Computed values

Q: What does PET-MAD-S 1.6 (machine-learned potential) give for ZnO (P3m1)?
A: The volume is 11.8 Å³/atom.
Experimentally, ZnO (P63mc) has a volume of 11.90 Å³/atom (293 K, diffraction).